Calculated properties

Calculations on rutile-type CrO2 with r²SCAN yield a formation energy of -2.2 eV/atom. Experimentally, it has a formation enthalpy of -598 kJ/mol (298 K). With r²SCAN, we obtain for LaAlTeO6 (10-10) (P-31c) a surface energy of 1.2 J/m2. Calculations on Ti4ZnN2 (P63/mmc) with r²SCAN (remark: the magnetic order is undecided) yield a largest atomic moment of 0.22 μB, a magnetisation of 0.09 T, a size of the spin polarisation at Fermi level of 7 % and a lead of parallel spins over the best other order of 2 meV per magnetic atom. With HSE06, we obtain for BiAsTeSe2 (R3m) a theoretical band gap of 0.5 eV. Calculations on Mn3Nb(PO4)6 (R3) with r²SCAN yield a volume of 12 Å³/atom. Calculations on U2Pt2Sn (P42/mnm) with r²SCAN (remark: the magnetic order is undecided) yield a net magnetic moment of 0.0 μB/atom. Calculations on anti-ThCr2Si2-type Ce2BiO2 with r²SCAN+rVV10 yield a volume of 21 Å³/atom. In experiments on Ce2BiO2 (I4/mmm), the volume is 22.35 Å³/atom (diffraction). Calculations on K2MgF4 (I4/mmm) with a hybrid's calculation of manganese's light (HSE06 ΔSCF on r²SCAN+U's structure, scaled to measurement) yield an energy of Mn²⁺'s emission of 2.038 eV. With r²SCAN, we obtain for BaPdIn2Sn (I4mm) a formation energy of -0.7 eV/atom. Calculations on He_i in Cu3Ag (P4/nmm) with r²SCAN (remark: for that concentration alone) yield a binding energy of one added He atom of -2.66 eV. Calculations on MgNi4O8 (Imm2) with r²SCAN+U yield a net magnetic moment of 0.2 μB/atom. Calculations on Sc6AsS5 (C2/m) with r²SCAN yield a volume of 18 Å³/atom. With r²SCAN, we obtain for CaZr(BO3)2 (R-3) a density of 3.64 g/cm³, an energy above competing phases of 9 meV/atom and a cohesive energy of 6.89 eV/atom. With r²SCAN, we obtain for BiCdO3 (R3) a bulk modulus of 116 GPa. With r²SCAN+rVV10, we obtain for Pb8RhSn7Te16 (P1) a theoretical band gap of 0.0 eV. With r²SCAN, against HSE06's band edges, we obtain for Be_Si in high-temperature BaSiO3 a defect's donor level, below the conduction-band bottom of 5.12 eV, a defect's acceptor level, above the valence-band top of 2.63 eV and a defect's deepest level, from the nearer band edge of 2.82 eV.